First-principles data

PW91 predicts that B1 AlN (at 3 GPa) has a mean electron mass of 0.39 electron masses.
PBEsol predicts that A-type Y2O3 [P-3m1] has a density of 5.660 g/cm³, a mean distance to the nearest neighbour of 2.257 Å, a lattice constant a of 3.637 Å, a lattice constant c of 5.783 Å and a shortest distance from Y to another atom of 2.185 Å. Experiment gives Y2O3 (cubic, Ia-3) a density of 5.03 g/cm³ (theoretical density).
HSE06@PBE gives a nanosheet of GaS an ionization potential of 6.77 eV.
PBEsol gives a nanosheet of ZrSe₂ an electron affinity of 5.20 eV.
HSE06 predicts that ordered In₀.₂₅Ga₀.₂₅Al₀.₅As₀.₇₅Sb₀.₂₅ [#4] (at 3 GPa) has a computed smallest direct gap of 1.566 eV.
LDA gives Sn₂NbMo₂S₁₀ [#164] a density of states within about 0.4 eV of the Fermi level of 0.421 states/eV per atom.
PET-MAD-S 1.6+D3(BJ) (machine-learned potential) predicts that rhombohedral MoS₂ (-1% biaxial strain in the (0001) plane) has an energy relative to the unstrained cell of 3.484 meV/atom and a mean in-plane stress, positive in tension of -3.177 GPa.
PBEsol gives Fe₃Co₂Mn [#164] a net moment of 2.07 μB per atom.
LDA predicts that PbTi₂SnO₆ [#123] has an energy of formation of -2.63 eV per atom.
MACE-MPA-0+D3(BJ) (machine-learned potential) predicts that ZrS₂ [#14] (-2.4% biaxial strain in the (001) plane) has an energy relative to the unstrained cell of 10.69 meV/atom and a mean in-plane stress, positive in tension of -3.624 GPa.
PBE0 gives TiF₂Cl₂ [#65] (+1% biaxial strain in the (010) plane) a computed smallest direct gap of 3.435 eV.
PET-OMAD-S (machine-learned potential) gives Ge (remark: without LO-TO splitting) a top optical phonon of 284 cm⁻¹. When Ge (Fd-3m) is measured, the highest zone-centre phonon is 301 cm⁻¹ (diamond type, Raman scattering).
PBE predicts that PbSnSeTe [#123] (-3% biaxial strain in the (001) plane) has a volume of 29.9 Å³ per atom.
PBEsol predicts that a sheet of BN (+3% biaxial strain in its plane) has a mean distance to the nearest neighbour of 1.489 Å, a height between the outermost atoms of 0.000 Å, a shortest distance from B to its first shell of neighbours of 1.489 Å and a longest distance from B to its first shell of neighbours of 1.489 Å.
PBE predicts that Pt₆AgZn [#123] has a computed band gap of 0.00 eV.
PET-OMAD-S+D3(BJ) (machine-learned potential) gives KTaO₃ [#221] a bulk modulus of 200 GPa. As measured, it has a bulk modulus of 235 GPa (cubic perovskite, adiabatic).
PBEsol predicts that ordered Cs₀.₅Na₀.₅SnCl₃ [#123] has a mean electron mass of 0.13 electron masses.
RPBE+D3 predicts that SnGeN2 [Ima2] (+1% biaxial strain in the (001) plane) has a hole mass (harmonic mean over directions) of 0.651 m_e.
r²SCAN predicts that KBiTi₂O₆ [#121] (remark: doubtful) has a mean electron mass of 1.21 electron masses.
PBE predicts that t-ZrO₂ (at 6 GPa) has a change in volume of -3.358 %.
optB88-vdW gives TiO₂-II [#60] (+1.6% uniaxial strain along [001]) a computed smallest direct gap of 2.519 eV. When unstrained TiO2 (anatase, I41/amd) is measured, the smallest direct gap is 3.5 eV.
PBE+U gives EuNi₂Al₃ [#63] a net moment of 1.20 μB per atom.
HSEsol predicts that Li₆MgCl₈ [#225] has a computed smallest direct gap of 7.688 eV.
PBEsol predicts that Sn3Ge3N8 [Pm] (-1% biaxial strain in the (001) plane) (remark: doubtful) has a hole mass (harmonic mean over directions) of 2.235 m_e.
HSE03 gives AgCrS₂ [#160] a largest spin moment on one atom of 3.109 μB. Experimentally, it has an ordered moment of 2.66 μB (for Cr, 1.5 K, neutron powder diffraction).
PBEsol predicts that TlInS₂-III [#194] (-1% biaxial strain in the (11-20) plane) has a lattice constant a of 3.806 Å, a lattice constant c of 14.49 Å, a density of 6.937 g/cm³, a mean distance to the nearest neighbour of 2.739 Å, a shortest distance from In to its first shell of neighbours of 2.618 Å and a longest distance from In to its first shell of neighbours of 2.641 Å. When unstrained TlInS2 (P63/mmc) is measured, a = 3.83, c = 14.88 Å (X-ray diffraction).
PBE gives R-Nb2O5 [C2/m] (-1% biaxial strain in the (001) plane) (remark: doubtful: the pseudopotential, basis or grid may have caused an error) a volume of 14.1 Å³ per atom. In experiments on unstrained Nb2O5 (C2/m), the volume is 14.64 Å³/atom (diffraction).
PBEsol predicts that MgGeN2 [P3m1] has a lattice constant a of 3.209 Å, a lattice constant c of 5.372 Å, a density of 4.330 g/cm³ and a mean distance to the nearest neighbour of 1.876 Å. Experiment gives MgGeN2 (Pna21) a density of 4.41 g/cm³ (X-ray density, X-ray powder diffraction).
PBE gives LaYTa2O8 [P2] (+0.8% biaxial strain in the (001) plane) (remark: doubtful: the k-points may have missed a band edge, or a crossing of bands) a mean electron mass of 1.74 electron masses.
rev-vdW-DF2 predicts that ordered WS₁.₅Se₀.₅ [#156] has an energy of formation of -0.86 eV per atom.
PBE+D3(BJ) predicts that B₂NP [#156] (at 2 GPa) has a density of states within about 0.4 eV of the Fermi level of 0.223 states/eV per atom.
r²SCAN predicts that GaAl3N4 [Cc] has a volume of 10.6 Å³ per atom.